Calculated properties

Task: estimate the DFT (PBEsol) result for beta-brass (CuZn) ((111)-plane biaxial strain: +2%, cell clamped out of plane).
Answer: in-plane ρ_0 × λ (⊥ c) 7.162 10⁻¹⁶ Ω m², ρλ product along [001] 7.113 10⁻¹⁶ Ω m² and half-trace of the in-plane stress tensor (compression negative) 5.863 GPa

Task: estimate the MACE-MPA-0 (machine-learned potential) result for dibarium nitride (Ba₂N) (R-3m) (under biaxial strain of -1.2% in the (0001) plane).
Answer: mean atomic volume 35.2 Å³ per atom
Measurements on unstrained Ba2N (R-3m) find a volume of 35.03 Å³/atom (293 K, diffraction).